Calculated properties

With SevenNet-0 (machine-learned potential), we obtain for ScRhCuAl (F-43m) a longitudinal sound velocity v$_{l}$ (polycrystalline) of 4.948 km/s, a polycrystalline transverse sound velocity of 1.522 km/s and a Debye temperature (elastic) of 208.7 K.
With MACE-MPA-0+D3(BJ) (machine-learned potential), we obtain for Ga incorporated on the Be sublattice (Ga$_{\mathrm{Be}}$) in BeHgS$_{2}$ (P-4m2) (site fraction 1/8) an energy of substitution of 0.85 eV.
With DFT (PBEsol), we obtain for Zr substituting for Gd in Gd2Ti2O7 (Fd-3m) (1 in 8) a unit cell dimension a of 10.13 Å, an average bond length at the dopant site (2 nearest neighbors) of 2.058 Å and a per-atom volume change ΔV/V$_{0}$ of 0.145 %.
With hybrid DFT (HSE06), we obtain for Cu$_{2}$AlBS$_{4}$ (I-4) a unit cell dimension a of 5.167 Å, a lattice parameter c of 9.806 Å, a crystal density of 3.719 g/cm3, a mean nearest-neighbour (NN) spacing of 2.074 Å and a shortest interatomic distance d$_{min}$ of 1.939 Å.
Calculations on Zr$_{3}$PtPd$_{2}$Zn$_{3}$(10-10) (P-62m) (18.5 Å thin film) with PET-OMat-S (machine-learned potential) yield a surface energy per unit area of 1.62 J m-2.
With r2SCAN+D3(BJ), we obtain for a neutral missing Pb atom (v$_{\mathrm{Pb}}$) (3-fold site) in PbZnS$_{2}$ (P3m1) (32-atom supercell, elemental reference states) an E$_{f}$ of 3.51 eV.
Calculations on AuCoF$_{6}$ (P-1) with rVV10 yield an enthalpy of formation of -1.49 eV atom⁻¹.
With DFT (r2SCAN), we obtain for Sn incorporated on the In sublattice (Sn$_{\mathrm{In}}$) in InAl$_{2}$As$_{3}$ (Pmn2$_{1}$) (site fraction 1/4) a unit cell dimension a of 4.100 Å, a b of 12.54 Å, a lattice parameter c of 5.786 Å, an average bond length at the dopant site (4 nearest neighbors) of 2.693 Å and a per-atom volume change ΔV/V$_{0}$ of 0.864 %.
With DFT (LDA), we obtain for a neutral C vacancy (site 1 of 4) in Hf2Ti6C5 (Cm) (26-atom cell) a density of states within about 0.4 eV of the Fermi energy of 0.642 states/eV per atom.
With DFT (LDA), we obtain for a two-dimensional (2D) nanosheet of W$_{2}$STe$_{3}$ (Pm) (1 ML) (remark: doubtful) an ionization potential of 4.91 eV.
Calculations on Rh incorporated on the Nb sublattice (Rh$_{\mathrm{Nb}}$) in B-niobium pentoxide (site fraction 1/8) with DFT (r2SCAN) (remark: doubtful) yield a theoretical widest gap in the density of states around E$_{F}$ of 0.966 eV. In the lab, undoped Nb2O5 (U3O8 type) shows a band gap of 3.3 eV.
With DFT (r2SCAN), we obtain for Pt$_{2}$Al$_{3}$ (C2/m) a density of states within about 0.4 eV of the Fermi energy of 0.176 states/eV per atom.
Calculations on the neutral Ba self-interstitial (Ba$_{\mathrm{i}}$) in Na$_{2}$Ba$_{2}$UO$_{2}$S$_{4}$ (P-1) (44-atom supercell, elemental reference states) with hybrid DFT (HSE06) (remark: doubtful: it includes the strain energy of another functional's geometry) yield an E$_{f}$ of -2.68 eV.
Calculations on IrPd$_{5}$(11-20) (P-6m2) (5.5 Å thin film) with r2SCAN+SOC yield a density of states within about 0.2 eV of the Fermi energy of 1.783 states/eV per atom.
Calculations on a neutral Ga-on-Mn antisite defect (Ga$_{\mathrm{Mn}}$) in Cr$_{3}$MnGa$_{2}$ (P4mm) (24-atom simulation cell) with rMS-RPBEl (remark: doubtful) yield a density of states within about 0.4 eV of the Fermi energy of 0.480 states/eV per atom, a spin polarization near the Fermi level of -1.91 %, a total spin moment per cell of 7.172 μB and a largest local magnetic moment (spin contribution) of 2.249 μB.
Calculations on USbTe (P4/nmm) with PBEsol+SOC yield a density of states within about 0.2 eV of the Fermi energy of 1.749 states/eV per atom, a largest local magnetic moment (spin contribution) of 1.970 μB and a highest atom-resolved orbital moment m$_{L}$ in absolute value of 2.945 μB. In the lab, USbTe (P4/nmm) shows an ordered moment of 1.93 μB (tetragonal P4/nmm, single crystal, for U, magnetization).
With DFT (LDA), we obtain for Zn incorporated on the Al sublattice (Zn$_{\mathrm{Al}}$) (12-fold site) in Pd$_{5}$Al$_{6}$ (C2/m) (site fraction 1/30) a density of states within about 0.4 eV of the Fermi energy of 0.325 states/eV per atom.
Calculations on HfRhZn$_{2}$ (Cmm2) with r2SCAN+SOC yield a density of states within about 0.4 eV of the Fermi energy of 0.534 states/eV per atom.
With hybrid DFT (HSE06), we obtain for Ca$_{4}$PdN$_{2}$ (Cmcm) a unit cell dimension a of 3.694 Å, a b of 12.11 Å and a lattice parameter c of 12.34 Å.
Calculations on Ta$_{4}$SeS$_{11}$ (Pm) with MVS yield a strong-absorption edge at α = 10 × 10⁴ cm⁻¹ of 1.694 eV, a spectral reflectance at 589 nm of 37.74 %, a real part of the complex refractive index at 589 nm of 4.035, a 589 nm extinction coefficient of 0.757, a real part of the complex refractive index at 193 nm of 2.111 and a 193 nm extinction coefficient of 2.181.
Calculations on Hf$_{5}$GaSb$_{3}$ (P6$_{3}$/mcm) with SCAN yield a density of states within about 0.4 eV of the Fermi energy of 0.386 states/eV per atom.
With hybrid DFT (HSE06), we obtain for Na incorporated on the Zr sublattice (Na$_{\mathrm{Zr}}$) in ZrTa$_{3}$Nb$_{4}$ (P4/mmm) (site fraction 1/4) a density of states within about 0.4 eV of the Fermi energy of 1.122 states/eV per atom.
Calculations on Rb$_{5}$Au$_{3}$O$_{2}$(100) (Pbam) (7.3 Å thin film) with hybrid DFT (HSE06) yield a mean nearest-neighbour (NN) spacing of 2.676 Å, a z$_{max}$ − z$_{min}$ of the slab's atomic positions of 7.305 Å and a shortest interatomic distance d$_{min}$ of 1.950 Å.
Calculations on TaVAl (Imma) with BLYP yield a density of states within about 0.4 eV of the Fermi energy of 0.842 states/eV per atom.